Task: estimate the PBE result for NaAg3H4 (space group No. 47).
Answer: mean atomic volume 11.3 A^3/atom

Task: estimate the PBE result for wurtzite cadmium sulfide (-1% biaxial strain in the (0001) plane).
Answer: mean atomic volume 25.6 A^3/atom
When unstrained CdS (P63mc) is measured, the volume is 25.12 Å³/atom (diffraction).

Q: What does PET-MAD-S 1.6 (machine-learned potential) give for germanium nitride (space group No. 159)?
A: The mean atomic volume is 12.4 A^3/atom.

Task: estimate the SevenNet-0 (machine-learned potential) result for ordered Si0.5Ge0.5 (space group No. 44).
Answer: mean atomic volume 22.0 A^3/atom